omega-phase Ti / LDA / volume 15.8 Å³ per atom [experimental value: Ti (P63/mmc): volume = 17.64 Å³/atom (diffraction)]
HfTaNbN3 (space group I4mm) / r²SCAN / volume 11.1 Å³ per atom
α-Mg3Sb2, biaxially strained by +3% in the (0001) plane / GGA-PBEsol / volume 26.8 Å³ per atom [experimental value: unstrained Mg3Sb2 (P-3m1): volume = 26.18 Å³/atom (diffraction)]
AlB2-type ZrB2 (space group P6/mmm) / GGA-PBEsol / volume 10.1 Å³ per atom [experimental value: volume = 10.18 Å³/atom (diffraction)]
ZrVB2 (space group P4/mmm) / GGA-PBEsol / volume 11.9 Å³ per atom
HfAl3 (space group Fmmm) / GGA-PBE / volume 17.4 Å³ per atom
CdPb2S2Se (space group I4/mmm) / PET-OMAD-S (machine-learned potential) / volume 24.6 Å³ per atom
Mn2B (space group I4/mcm) / GGA-PBEsol / volume 8.5 Å³ per atom [experimental value: volume = 9.29 Å³/atom (diffraction)]
shandite-type Ni3Sn2S2, -1.2% [0001] uniaxial strain / GGA-PBEsol / volume 15.8 Å³ per atom [experimental value: unstrained Ni3Sn2S2 (R-3m): volume = 16.19 Å³/atom (diffraction)]
layered LiRhO2 (space group R-3m) / GGA-PBE / volume 9.7 Å³ per atom
D022 VPt3 (space group I4/mmm) / LDA / volume 14.2 Å³ per atom [experimental value: volume = 14.36 Å³/atom (diffraction)]
ScInN2 (space group P3m1) / PET-MAD-S 1.6 (machine-learned potential) / volume 15.0 Å³ per atom